First-principles data

Calculations on an ultrathin sheet of MoNbS₃Se (+0.75% uniaxial strain along a shortest lattice vector) with PBE yield a cell length a of 3.338 Å, a lattice constant b of 5.726 Å, a mean NN distance of 2.452 Å, a height difference Δz between the highest and lowest atoms of 3.262 Å, a minimum distance from Nb to its nearest neighbors of 2.463 Å and a distance from Nb to its farthest first-shell neighbor of 2.620 Å.
Calculations on Al₂InN₄Sc in P2/m with PBE yield a calculated bandgap energy of 1.9 eV.
With PET-OMAD-S (machine-learned potential), we obtain for Hg₂Se₃TeZn₂ in Pm (+1.2% uniaxial strain along [100]) a volume of 27 Å^3/atom.
Calculations on HfO₆Pb₂Ti in P4/mmm with PBEsol+U yield a mh* (harmonic average over directions) of 0.429 m₀.
With SevenNet-0 (machine-learned potential), we obtain for hexagonal FeTe in P63/mmc (started as P63/mmc) a volume of 18 Å^3/atom. When it is measured, the volume is 17.67 Å³/atom (diffraction).
With PBE, we obtain for BaAg2O2 in P-3m1 a volume of 18 Å^3/atom.
With PBE, we obtain for CdO₆Y₂Zr in P2₁/c a minimum distance from Cd to its nearest neighbors of 2.213 Å and a distance from Cd to its farthest first-shell neighbor of 2.218 Å.
With PET-OMat-S (machine-learned potential), we obtain for Pb₃Pd₅ in Pbam a Hill shear modulus of 13.48 GPa, a Young's modulus (Voigt–Reuss–Hill average) of 38.12 GPa, a VRH Poisson's ratio of 0.413, a speed of sound (longitudinal, polycrystalline) of 2.728 km/s, a speed of sound (shear waves, polycrystal) of 1.048 km/s and a θD from elastic constants of 131.5 K.
Calculations on O₅VW in Pmn2₁ with PBEsol yield a crystallographic density Dx of 5.931 g/cm³, a mean NN distance of 1.792 Å, a cell length a of 3.789 Å, a lattice constant b of 3.838 Å, a c of 12.12 Å and a mean first-shell distance at the V site of 1.614 Å.
Calculations on CdI2-type Se₂Sn with PBE+D3(BJ) yield a volume of 26 Å^3/atom. Experiment gives it a volume of 25.74 Å³/atom (diffraction).
With PBE, we obtain for ordered Ga₁.₅Al₀.₅O₃ in Cm (+1.5% uniaxial strain along [001]) an electron band mass of 0.26 m₀.
With PBE+D3(BJ), we obtain for AlIn₅N₆ in P4̄m2 (+0.75% biaxial strain in the (001) plane) a calculated bandgap energy of 0.0 eV.